{"compound": "CuPdO2", "space_group": "Cmme, No. 67", "method": "r2SCAN+U", "calculated band gap [eV]": 1.05}
{"compound": "ZrMo2O7", "space_group": "P2_1/c, No. 14", "method": "r2SCAN+rVV10", "formation energy ΔE_cp relative to the most competing phases [meV atom⁻¹]": 34}
{"compound": "Li2Cu5AsCl", "space_group": "P4/nmm, No. 129", "method": "r2SCAN meta-GGA", "modulus of rigidity [GPa]": 28, "E-modulus [GPa]": 72}
{"compound": "In", "space_group": "Cmcm, No. 63", "method": "r2SCAN meta-GGA", "atomic volume [Å3/atom]": 26.9, "lab value": "In (I4/mmm): volume 26.14 Å³/atom (diffraction)"}
{"compound": "IrCdIn", "space_group": "Pmmm", "method": "r2SCAN+rVV10", "theoretical density [g/cm3]": 11.08, "formation energy ΔE_cp relative to the most competing phases [meV atom⁻¹]": -6, "atomization energy per atom [eV/atom]": 4.03, "density of states at the Fermi level [per eV per atom]": 0.30}
{"compound": "Sr3AlWN5", "space_group": "P2_1/c, No. 14", "method": "r2SCAN meta-GGA", "formation energy from the elements [eV/atom]": -1.08}
{"compound": "NbNi3Se5", "space_group": "Cm, No. 8", "method": "r2SCAN+rVV10", "theoretical density [g/cm3]": 6.70, "formation energy ΔE_cp relative to the most competing phases [meV atom⁻¹]": 37, "atomization energy per atom [eV/atom]": 4.44, "density of states at the Fermi level [per eV per atom]": 0.27}
{"compound": "CaMgFe2O5", "space_group": "Cmcm, No. 63", "method": "r2SCAN+U", "atomic volume [Å3/atom]": 10.5}
{"compound": "TaMnAl", "space_group": "Imma, No. 74", "method": "r2SCAN meta-GGA", "formation energy from the elements [eV/atom]": -0.31}
{"compound": "InSb", "space_group": "C2/m", "system": "start: HSE06", "method": "G0W0 from HSE06 with spin-orbit coupling", "class margin from G₀W₀ quasiparticle energies [eV]": 0.55, "E_inv (G0W0, negative for inverted bands) [eV]": -0.55, "lasting inversion energy from one-shot GW [eV]": -0.55}
{"compound": "BiSc3O6", "space_group": "R-3m, No. 166", "method": "r2SCAN+rVV10", "formation energy from the elements [eV/atom]": -3.00}
{"compound": "LaCu2Au4", "space_group": "Pc, No. 7", "method": "r2SCAN meta-GGA", "theoretical density [g/cm3]": 13.60, "formation energy ΔE_cp relative to the most competing phases [meV atom⁻¹]": 24, "atomization energy per atom [eV/atom]": 4.09, "density of states at the Fermi level [per eV per atom]": 0.40}
{"compound": "ordered Bi2Te0.5S2.5", "space_group": "C2/m, No. 12", "method": "G0W0 with spin-orbit coupling", "calculated band gap [eV]": 0.39}
{"compound": "TiMo2S4", "space_group": "C2/m", "method": "r2SCAN meta-GGA", "formation energy from the elements [eV/atom]": -1.06}
{"compound": "Y2MnCo2Si5", "space_group": "C2/c, No. 15", "method": "r2SCAN meta-GGA", "formation energy from the elements [eV/atom]": -0.68}
{"compound": "Cu3Si", "space_group": "I4/mmm", "method": "PET-MAD, harmonic, on a structure that the potential relaxed and DFT didn't", "wavenumber of the lowest-lying q = 0 optical phonon computed with an ML potential (negative for an unstable mode) [cm⁻¹]": 148, "highest zone-centre mode wavenumber from an ML force field neglecting LO/TO splitting [cm⁻¹]": 276, "minimum phonon frequency over cell-doubling q-points with a machine-learned interatomic potential (negative values denote imaginary frequencies) [cm⁻¹]": 100, "largest imaginary phonon frequency from a machine-learning potential (given as negative, 0 if none) [cm⁻¹]": 0, "MLIP maximum phonon frequency [cm⁻¹]": 303, "MLIP-predicted mean phonon wavenumber [cm⁻¹]": 192}